{"compound": "PdH", "space_group": "R3m", "expt.": "PdH (Fm-3m): superconducting temperature = 8.8 K", "method": "isotropic Eliashberg theory in r²SCAN", "superconducting temperature by isotropic Eliashberg theory [K]": 30.3}
{"compound": "HgCdSiTe4", "space_group": "P-421m", "method": "r2SCAN", "net moment [μB/atom]": 0.00}
{"compound": "ScZrCo4Si4", "space_group": "P4/mmm", "method": "linear response in PBEsol", "electron-phonon coupling λ": 0.20}
{"compound": "elpasolite Cs₂KLuF₆", "method": "HSE06", "calculated least direct gap [eV]": 8.50}